Mg6CuSn (space group Amm2), +3% biaxial strain in the (001) plane; PBE (remark: doubtful); elastic strain energy: 7.115 meV/atom
HCdOCl (space group P63mc); PET-OMat-S (machine-learned potential); atomic volume: 16.0 Å^3/atom; vs experiment: volume = 14.87 Å³/atom (diffraction)
TaN (space group P-62m); r2SCAN; atomic volume: 11.4 Å^3/atom; vs experiment: volume = 11.34 Å³/atom (diffraction)
hcp Ru (space group P63/mmc), +1.5% biaxial strain in the (10-10) plane; EAM (force field); elastic strain energy: 5.169 meV/atom; avg. in-plane stress (+ = tension): 3.869 GPa